Computed values

We ran PBEsol on the (001) Bi₂SO₆ surface in No. 15 (film 7.8 angstroms in thickness) and found that its E_vac − E_CBM is 2.83 eV.
We ran optPBE-vdW on SrCu3O4 in P4/mmm and found that its DOS within ~0.4 eV of EF is 0.308 states/eV per atom, its spin polarization P close to the Fermi level is 21.03 % and its maximum local spin moment is 0.417 μ_B.
When RuNiGeSi in P21 is calculated with r2SCAN, the a is 4.635 angstrom, the lattice constant b is 4.747 angstrom, the lattice parameter c is 4.635 angstrom, the calculated density is 8.483 g/cm^3, the mean nearest-neighbor separation is 2.375 angstrom and the lattice angle β of the conventional cell is 90.50 °.
When the (001) surface of BaHfSe3 in Cmcm (5.2 Å film) is calculated with HSE06, the E_vac − E_VBM is 5.21 eV.
When the (101) NbTi surface in No. 129 (film 11.6 angstroms in thickness) is calculated with PBEsol, the theoretical bandgap is 0.00 eV.
In the lab, GaSe (P63mc) shows a band gap of 2.3 eV (film, 3 layers, 77 K, scanning tunnelling spectroscopy). We ran rev-vdW-DF2 on a sheet of δ-GaSe in P63mc (2 layers) and found that its theoretical bandgap is 1.34 eV.
We ran OFR2 on Zn₂NiRh in No. 123 and found that its DOS within ~0.4 eV of EF is 0.437 states/eV per atom.
We ran r2SCAN on PbSn₃Ni₈Yb₄ in No. 123 (remark: doubtful) and found that its ΔEf is -0.15 eV per atom.